DFT results

compound, symmetry, method, remark, calculated electronic band gap [eV], experiment
ErNiB2, "Pnma, no. 62", DFT-PBE, 4f levels left out, 0.00, -
Ag3AsO4, "I-42m, no. 121", DFT-HSE06, -, 1.26, "Ag3AsO4 (P-43n): band gap = 1.55 eV (powder, diffuse reflectance)"